compound  space group  system  observed  method  calculated electronic band gap [eV]
hexagonal TiTe2  No. 186  -  TiTe2 (P-3m1): band gap 0 eV (metallic, no gap)  HSE06+D3(BJ)  0.00
cubic Pd12W  No. 204  (001) slab, 11.0 Å thick film  -  BLYP  0.00
monoclinic Al4Cu3Ir4Mo  No. 5  -  -  HSE06  0.00
hexagonal In2Pt4YCa  No. 187  (11-20) slab, 9.1 Å thick film  -  PBEsol  0.00
rhombohedral GaCuSr2  No. 160  (11-20) slab, 6.5 Å thick film  -  HISS  0.00
trigonal ScYRb2S4  No. 164  (11-20) slab, 5.9 Å thick film  -  HSE06  2.67
cubic SnAuCu  No. 216  (110) slab, 4.3 Å thick film  -  TM  0.00
CrTiZrN3  I4mm  (110) surface, 6.5 Å film  -  HSE06  0.00
ZnAlSbTe  Cm  -  -  r2SCAN  1.65
monoclinic CdPb4Te5  No. 12  (100) slab, 7.7 Å thick film  -  HSE06  0.93
trigonal B3P2As  No. 156  (11-20) slab, 9.8 Å thick film  -  r2SCAN  0.69
tetragonal Zn3Pt2Rh  No. 123  (101) slab, 11.4 Å thick film  -  HSE06  0.00
UHg2  P6/mmm  (11-20) surface, 7.6 Å film  -  LDA  0.00
monoclinic Au5Hf  No. 12  (100) slab, 8.8 Å thick film  -  HSE12s  0.00
Pd4PtRh  -  (001)-cut slab, roughly 13 angstroms thick, using the ordered phase's crystallographic axes  -  HSE06  0.00
cubic ZrTi3O  No. 221  -  -  HSE06  0.00